Calculated properties

According to GGA-PBE, MnAl (Pm-3m) (in the MnFe lattice) has a net moment of 0.91 μB/atom.
Measurements on unstrained CdCl2 (R-3m) find a band gap of 6.4 eV (single crystal, near-normal-incidence reflectance). According to HSE06@PBE, CdCl2 (R-3m) (+3% shear strain between [1-100] and [0001]) has a calculated smallest direct gap of 4.974 eV.
At the PW91 level, LaCu2 (P6/mmm) shows a density of states within about 0.2 eV of the Fermi level of 0.646 states/eV per atom.
At the rVV10 level, BaPbZr2O6 (Pmm2) (+1.5% uniaxial strain along [001]) shows a mean electron mass of 1.22 m_e.
At the SevenNet-0 (machine-learned potential) level, ordered PbSe0.5Te0.5 (R-3m) (in the Sn2SeTe lattice) shows a bulk modulus of 56 GPa.
At the PW91 level, WSe3 (P4/nmm) (remark: doubtful: it includes the strain energy of another functional's geometry) shows an energy of formation of 0.12 eV/atom.
At the GGA-PBE level, Hf2NbMoN4 (P3m1) shows a volume of 11.3 Å³/atom.
At the GGA-PBE level, PtAg3 (Pm-3m) shows a volume of 17.1 Å³/atom.